Simulation summary

Within PET-OMat-S (machine-learned potential), HfSnS4 in Cmmm is found to have a volume of 23.4 Å³/atom.
Within PET-OMat-S+D3(BJ) (machine-learned potential), HfZrO4 in P21/m (+1.6% biaxial strain in the (001) plane) is found to have an energy relative to the unstrained cell of 4.826 meV/atom and a mean in-plane stress, positive in tension of 4.144 GPa.
Within LDA, MnAu in Pm-3m (constrained to the MnPd lattice) is found to have a density of states within about 0.4 eV of the Fermi level of 0.692 states/eV per atom and a largest spin moment on one atom of 3.236 μB. In the lab, unstrained MnAu (CsCl type, tetragonally distorted at room temperature, P4/mmm) shows an ordered moment of 4.6 μB (for Mn, extrapolated to 0 K).
Within PET-OMat-S (machine-learned potential), Sr2SnTiO6 in Fm-3m (pressurized to 15 GPa) is found to have a volume of 12.1 Å³/atom.
beta-FeB in Pnma was studied in GGA-PBE, where its lattice constant a equals 5.405 Å, its lattice constant b equals 2.948 Å, its lattice constant c equals 3.995 Å, its density equals 6.956 g/cm³, its mean distance to the nearest neighbour equals 1.965 Å and its shortest distance from Fe to its first shell of neighbours equals 2.136 Å. Experiment gives FeB (Pnma) a = 5.505 Å (powder XRD, on the paper's own axes) and a density of 6.73 g/cm³ (orthorhombic, theoretical density).
BaSb2 in P21/m was studied in PET-OMat-S (machine-learned potential), where its volume equals 36.4 Å³/atom.
Within PET-OMat-S (machine-learned potential), Al2PN in R3m is found to have an elastic constant C44 of 55.10 GPa, a Poisson's ratio (Hill average) of 0.269, a Vickers hardness (empirical estimate) of 9.092 GPa, a longitudinal speed of sound in a polycrystal of 8.398 km/s, a transverse speed of sound in a polycrystal of 4.723 km/s and an elastic Debye temperature of 631.4 K.
CoAgBi4 in P2_1/c was studied in SevenNet-l3i5 (machine-learned potential), where its bulk modulus equals 48 GPa.